First-principles data

crystal & symmetry & system & experimental value & theory & remark & result \\
\hline
Hf3GeO8 & No. 121 & at the lattice parameters of Hf3SiO8 & - & DFT-PBEsol & - & bulk modulus 247 GPa \\
ZrHfSnTe6 & P3m1 & - & - & rev-vdW-DF2 & - & elastic constant C33 31.57 GPa; elastic constant C44 8.67 GPa; Poisson's ratio (Hill average) 0.286 \\
TaTi7N4 & No. 156 & - & - & HSE12s & - & density of states within about 0.4 eV of the Fermi level 0.487 states/eV per atom \\
IrRh6In & No. 123 & +3% [001] uniaxial strain, lateral dimensions fixed & - & DFT (r2SCAN) & - & reflectance at 589 nm 76.42 %; refractive index at 589 nm 2.465; extinction coefficient at 589 nm 5.459; refractive index at 193 nm 0.898; extinction coefficient at 193 nm 1.849 \\
Ir3Fe & No. 63 & - & - & PBEsol+DMFT & - & theoretical band gap 0.00 eV \\
SrCa5Pt3Li3 & Cm & at 0.5 GPa & - & hybrid DFT (HSE06) & - & volume 28.3 Å³ per atom \\
Sc2S3 & No. 70 & uniaxially strained by +1.6% along [001] & - & SevenNet-l3i5 (machine-learned potential) & - & volume 21.7 Å³ per atom \\
MgSn3N4 & No. 221 & - & - & DFT (r2SCAN) & - & density 7.110 g/cm³; mean distance to the nearest neighbour 2.336 Å; lattice constant a 4.671 Å; mean distance from the Sn site to its 6 nearest neighbours 2.336 Å \\
ZnTe & No. 181 & - & ZnTe (F-43m): volume 28.08 Å³/atom (diffraction) & SevenNet-l3i5 (machine-learned potential) & - & volume 26.6 Å³ per atom \\
YAgCuPb & No. 216 & - & - & WC & - & volume 20.2 Å³ per atom \\
AlBiS & No. 36 & (001) in-plane biaxial strain of -2% & - & DFT (r2SCAN) & - & longest distance from Al to its first shell of neighbours 2.355 Å; strain normal to the (001) plane 0.821 % \\
Al7As3Bi4 & R3m & - & - & SevenNet-l3i5 (machine-learned potential) & - & shear modulus (Hill average) 15.84 GPa; Young's modulus (Hill average) 42.58 GPa; elastic constant C11 62.39 GPa; elastic constant C12 31.82 GPa; elastic constant C13 35.12 GPa; elastic constant C33 87.04 GPa \\
SnGeS3 & - & two-dimensional (2D) nanosheet, biaxial strain ε_∥ = +3% & - & DFT (LDA) & - & ionization potential 5.86 eV \\
KRhSe2 & R-3m & - & - & DFT-PBEsol & doubtful & mean electronic relative permittivity 12.66; long-wavelength refractive index (mean over directions) 3.559 \\
Ge7S2Se2Te3 & No. 166 & - & - & DFT-PBEsol & - & formation energy -0.16 eV per atom \\
CsReCl6 & R-3m & - & - & MACE-MPA-0 (machine-learned potential) & - & elastic constant C11 18.34 GPa; elastic constant C12 7.86 GPa; elastic constant C13 2.93 GPa; elastic constant C33 23.43 GPa; elastic constant C44 -0.48 GPa \\